DFT results

formula & space group & system & theory & result & experiment \\
\hline
Fe3Ir4 & I4/mmm & - & PBEsol & atomic volume 12.8 Å³/atom & - \\
RbNa3Ga4H4 & Pm & - & PBEsol & formation energy -0.14 eV/atom & - \\
MgLiCuSiSTe3 & P1 & - & HSE06 & atomic volume 26.2 Å³/atom & - \\
RhPd3 & C2/m & - & PBEsol+DMFT & calculated band gap 0.00 eV & - \\
PdSn3P4 & Pc & - & r2SCAN & atomic volume 24.3 Å³/atom & - \\
BeCu2GeS4 & I-4 & - & HSE12s & strong-absorption onset (α = 10 μm⁻¹) 3.216 eV; reflectivity R(λ = 589 nm) 21.68 %; real refractive index (589 nm) 2.742; Im(ñ) at 589 nm 0.000; real refractive index (193 nm) 2.851; Im(ñ) at 193 nm 1.156 & - \\
TaNbSi3C5 & P3m1 & ε_[1-100] = +1%, uniaxial & PBEsol & atomic volume 11.9 Å³/atom & - \\
Ba2Cu2Cd2Te5 & P1 & pressurized to 1.5 GPa & HSE06 & largest Cd–ligand distance in the first coordination shell 3.105 Å; dilatation ΔV/V -4.560 % & - \\
MgO2 & Pa-3 & - & PBEsol & atomic volume 9.4 Å³/atom & - \\
C4H4N8 & P21/c & pressurized to 0.5 GPa & r2SCAN+D4 & conduction-band effective mass 1.58 m_e & - \\
Ca2BiI & R-3m & - & HSE06 & calculated band gap 1.74 eV & - \\
La6LuGaO & F-43m & - & SevenNet-0 (machine-learned potential) & lowest ω_opt(Γ) (< 0 if imaginary) -45.07 cm^-1 & - \\
BaCaN4 & C2 & +1.5% shear strain between [001] and [010] & HSE06 & density of electronic states g(E) within roughly 0.2 eV on either side of the Fermi level 0.325 states/eV per atom & - \\
ScGaAl2As4 & C2/m & - & PBEsol & density of electronic states g(E) within roughly 0.2 eV on either side of the Fermi level 0.317 states/eV per atom & - \\
VCo3 & Pm-3m & - & TM & atomic volume 10.5 Å³/atom & VCo3 (P6/mmm): volume 11.21 Å³/atom (diffraction) \\
Ti3Co4Al & P4/mmm & - & rev-vdW-DF2+SOC & density of electronic states g(E) within roughly 0.2 eV on either side of the Fermi level 0.828 states/eV per atom; largest local spin magnetic moment μ_spin 0.716 μ_B; maximum magnitude of the site-projected orbital moment 0.024 μ_B & - \\